DFT results

Calculations on CdGaSbTe in R3m, rhombohedral with r2SCAN meta-GGA yield a lattice constant a of 4.446 Å, a lattice constant c of 22.33 Å, a density of 5.622 g/cm³ and a mean distance to the nearest neighbour of 2.708 Å.
Calculations on HfRh4SiZn2 in P4/mmm, tetragonal with GGA-PBEsol yield a theoretical band gap of 0.00 eV.
With SCAN, we obtain for beta1-AlCu3 in Fm-3m, cubic a density of states within about 0.2 eV of the Fermi level of 0.255 states/eV per atom and a mean Fermi velocity of 12.24 10⁵ m/s.
Calculations on diyttrium carbide electride in R-3m, rhombohedral (+1.5% biaxial strain in the (10-10) plane) with GGA-PBEsol yield a volume of 22.8 Å³/atom. Experiment gives unstrained Y2C (R-3m) a volume of 22.71 Å³/atom (diffraction).
With GGA-PBEsol, we obtain for CuLi7 in Fm-3m, cubic a volume of 16.8 Å³/atom.
With DFT-LDA, we obtain for Co2SiV in Fm-3m, cubic (remark: doubtful) an energy of formation of -0.49 eV/atom.
With BEEF-vdW, we obtain for BaEuIrZn6 in P3m1, trigonal (on the lattice of BaCaIrZn6) a density of states within about 0.2 eV of the Fermi level of 0.578 states/eV per atom, a spin polarisation near the Fermi level of 18.09 % and a largest spin moment on one atom of 6.578 μB.
Calculations on Al4Co2Ir in R-3m, rhombohedral (on the lattice of Co2NiAl4) with MACE-MPA-0 (machine-learned potential) yield a shear modulus (Hill average) of 109.3 GPa, a Young's modulus (Hill average) of 280.6 GPa, an elastic constant C11 of 377.5 GPa, an elastic constant C12 of 145.4 GPa, an elastic constant C13 of 134.9 GPa and an elastic constant C33 of 361.2 GPa.
With rVV10, we obtain for C4H6S2 in Fdd2, orthorhombic a volume of 12.1 Å³/atom.
With DFT-LDA, we obtain for C3H5NS2 in P-1, triclinic a theoretical smallest direct gap of 2.646 eV.
Calculations on PbPtO3 in Cmcm (on the lattice of BaPtO3) with MACE-MPA-0 (machine-learned potential) yield a shear modulus (Hill average) of 30.14 GPa, a Young's modulus (Hill average) of 78.40 GPa, a Poisson's ratio (Hill average) of 0.301, a longitudinal speed of sound in a polycrystal of 3.176 km/s, a transverse speed of sound in a polycrystal of 1.696 km/s and an elastic Debye temperature of 232.5 K.
With GGA-PBEsol, we obtain for WCrSi4C6 in P3m1 (+2.4% biaxial strain in the (0001) plane) (remark: doubtful) an energy relative to the unstrained cell of 18.58 meV/atom.
With rev-vdW-DF2, we obtain for Au2CuSn in Fm-3m, cubic (at 4 GPa) a volume of 17.8 Å³/atom.
Calculations on Al5CuNi2 in Imm2, orthorhombic with GGA-PBEsol yield a volume of 13.1 Å³/atom.
With GGA-PBEsol, we obtain for chalcopyrite zinc germanium phosphide (+1% uniaxial strain along [110]) a volume of 19.9 Å³/atom. Experiment gives unstrained ZnGeP2 (I-42d) a volume of 20.05 Å³/atom (diffraction).
Calculations on Ag2Au4Cd3 in C2/m, monoclinic (-0.8% biaxial strain in the (010) plane) with r2SCAN meta-GGA yield a density of states within about 0.2 eV of the Fermi level of 0.291 states/eV per atom, an energy relative to the unstrained cell of 1.092 meV/atom and a mean in-plane stress, positive in tension of -1.121 GPa.